{"formula": "tetragonal LaBiOS2", "xc": "G0W0 with spin-orbit coupling", "theoretical band gap [eV]": 0.83, "experimental value": "optical gap = 1.0 eV (from a Tauc plot that assumes a direct transition, at an unstated temperature, by diffuse reflectance, on a powder)"}
{"formula": "Zn24Cr7UN32", "sg": "Cm, monoclinic", "xc": "DFT (r2SCAN)", "net magnetic moment μ [μB/atom]": 0.00}
{"formula": "In17PaMo2TcO36", "sg": "P1, triclinic", "xc": "hybrid DFT (HSE06)", "theoretical band gap [eV]": 2.42}
{"formula": "1T-VSe2", "sg": "P-3m1", "xc": "r2SCAN+rVV10", "remark": "the magnetic order is undecided", "net magnetic moment μ [μB/atom]": 0.36}
{"formula": "Cu5CdV2O12", "sg": "Pn-3, cubic", "xc": "DFT (r2SCAN)", "net magnetic moment μ [μB/atom]": 0.05}
{"formula": "In2AsP", "sg": "Pna21, orthorhombic", "xc": "hybrid DFT (HSE06)", "theoretical minimum direct band gap [eV]": 0.91, "theoretical energy gap including spin-orbit interaction [eV]": 0.83}
{"formula": "monoclinic lanthanum monosilicate", "xc": "PBEsol ΔSCF, scaled to measurement", "estimated energy of the first Ce³⁺ 4f–5d absorption band [eV]": 3.52}
{"formula": "RbGaSe2", "sg": "C2/c, monoclinic", "case": "arsenic dopant on a selenium site", "xc": "the study of a defect (r2SCAN, against HSE06's band edges)", "defect formation energy for a midgap Fermi level, minimized over the allowed atomic chemical potentials [eV]": 0.98, "acceptor-related emission peak energy [eV]": 0.96}
{"formula": "K2SbAsF10", "sg": "P1, triclinic", "xc": "r2SCAN+rVV10", "net magnetic moment μ [μB/atom]": 0.00}
{"formula": "CaMg5MnO8", "sg": "Immm", "xc": "hybrid DFT (HSE06)", "largest local moment [μB]": 2.66, "μ_0M_s [T]": 0.00, "energetic preference for ferromagnetism over the lowest-lying alternative ordering [meV per magnetic atom]": -2}
{"formula": "titanium(II) bromide (TiBr2)", "sg": "R3m, rhombohedral", "xc": "rev-vdW-DF2", "net magnetic moment μ [μB/atom]": 0.00}
{"formula": "PdGaF7", "sg": "P21/c, monoclinic", "xc": "r2SCAN+rVV10", "bulk elastic modulus [GPa]": 38}
{"formula": "VP2O7", "sg": "Fdd2", "case": "(010) surface", "xc": "DFT (r2SCAN)", "ionisation energy [eV]": 7.58}
{"formula": "Li3InSb2", "sg": "I-42d, tetragonal", "xc": "r2SCAN+rVV10", "rigidity modulus [GPa]": 24, "modulus of elasticity in tension [GPa]": 57}
{"formula": "HfMo8Al", "sg": "C2/m, monoclinic", "xc": "DFT (r2SCAN)", "E_form [eV per atom]": -0.05}
{"formula": "HfZrSe2S2", "sg": "P3m1", "case": "(0001) surface", "xc": "r2SCAN+rVV10", "γ_surf [J/m²]": 0.16}